DFT results

LiAg₂VS₃Se (#8) by PBEsol → calculated lowest direct bandgap 0.599 eV
Pb2Hg6Se4Te3S (Fmm2) by WC → calculated lowest direct bandgap 0.343 eV
C₂₂H₁₈B₂ (#14), 2 GPa by HSE06+D3 → calculated lowest direct bandgap 2.920 eV, harmonic average of the effective mass of holes over crystal directions 2.405 m₀
Pb2SnS3 (Pmmn), -0.5% biaxial strain in the (001) plane by r²SCAN → calculated lowest direct bandgap 0.885 eV
SnPt₂S₃Se₃ (#156), (0001)-plane biaxial strain: -2.4% by GW (G0W0@PBEsol) → calculated lowest direct bandgap 1.629 eV
ZnTl₂CdF₆ (#123), 3 GPa by B1WC → calculated lowest direct bandgap 5.082 eV
Sn₄S₆SeTe (#160), strained +1.8% in shear between [112̄0] and [0001] by PBE0 → calculated lowest direct bandgap 1.718 eV
ZnSiO3 (Ibam), +2% uniaxial strain along [001], other dimensions held by DD-r²SCANH → calculated lowest direct bandgap 7.800 eV
Ba₂HgAs₂ (#36), (001)-plane biaxial strain: -2.4% by evGW@r²SCAN → calculated lowest direct bandgap 0.470 eV
RbNaMgCdBi₂ (#25) by HSE06 → calculated lowest direct bandgap 0.189 eV
Mg₃GeZn₃O₇ (#160), at the lattice parameters of Mg₃CdZn₃O₇ by r²SCAN → calculated lowest direct bandgap 1.194 eV
ZnCdTe₂ (#115), -1.5% [110] uniaxial strain by HSE06 → calculated lowest direct bandgap 1.727 eV
Mg₂SnZnO₄ (#10), 16 GPa by HSE06 → calculated lowest direct bandgap 1.601 eV, harmonic average of the effective mass of holes over crystal directions 0.696 m₀
magnesium antimonate (#162) by GW (G0W0@r²SCAN) → calculated lowest direct bandgap 4.982 eV; vs measured: MgSb2O6 (P42/mnm): optical gap 4.3 eV (powder, optical)
GaS₂ (#2) by LDA → calculated lowest direct bandgap 0.861 eV
Lu3IrO6 (R-3) by HSE06 → calculated lowest direct bandgap 3.949 eV
MgZn₃Hf₄N₈ (#5) by HSE06 → calculated lowest direct bandgap 3.536 eV
InAlSbAs (R3m) by HSE06 → calculated lowest direct bandgap 0.210 eV
Cd₄Se₃Te (#160) by r²SCAN+rVV10 → calculated lowest direct bandgap 0.443 eV
magnesium hexafluorozirconate (#123), (001)-plane biaxial strain: +2.4% by PBE0 → calculated lowest direct bandgap 3.036 eV, strain-induced change in total energy 14.02 meV atom⁻¹, direction-averaged in-plane stress σip (positive for tension) 5.240 GPa
CdZnSeTe (#160) by PBEsol0 → calculated lowest direct bandgap 1.430 eV
3R-copper gallium oxide by PBE0 → calculated lowest direct bandgap 4.541 eV; vs measured: CuGaO2 (Pna21): band gap 1.47 eV (powder, diffuse reflectance absorption edge)
Al₃B₅P₅As₃ (#156) by HSE06 → calculated lowest direct bandgap 0.994 eV
Sr₂Sc₂O₅ (#123) by DD-RSH-CAM → calculated lowest direct bandgap 4.732 eV, median photon energy of the optical transitions 11.10 eV